DFT results

Compound & Symmetry & Case & observed & Theory & Remark & Result \\
\hline
rhombohedral Pt$_{4}$Na$_{7}$Sb & R3 & - & - & DFT (PBEsol) & doubtful & volume 26 Å3/atom \\
orthorhombic GeSi$_{2}$ & Imm2 & under biaxial strain of +1.6% in the (001) plane & - & DFT (PBEsol) & without LO-TO splitting & highest Γ-point phonon frequency 469 cm^-1 \\
hexagonal tungsten phosphide & P6$_{3}$mc & - & WP (Pnma): volume 14.39 Å³/atom (diffraction) & DFT (PBEsol) & - & volume 16 Å3/atom \\
cubic HfRh$_{3}$ & Pm-3m & P = 5 GPa & HfRh3 (Pm-3m) at ambient pressure: volume 14.96 Å³/atom (diffraction) & rSCAN & - & volume 15 Å3/atom \\
trigonal magnesium tin nitride & P3m1 & - & - & rev-vdW-DF2 & - & lowest zone-center optical phonon frequency (negative if imaginary) 126.7 cm^-1 \\
SnO & Pmn21 & +2% uniaxial strain along [001] & unstrained SnO (P4/nmm): smallest direct gap 2.5 eV & HSE06+D3(BJ) & - & calculated lowest direct band-gap energy E$_{dir}$ 2.588 eV \\
AuNiSn2 & P-31m & - & - & DFT (PBEsol) & - & volume 19 Å3/atom \\
rutile hafnium dioxide & P4$_{2}$/mnm & P = 9 GPa & HfO2 (P21/c) at ambient pressure: volume 11.53 Å³/atom (diffraction) & r2SCAN meta-GGA & - & volume 12 Å3/atom \\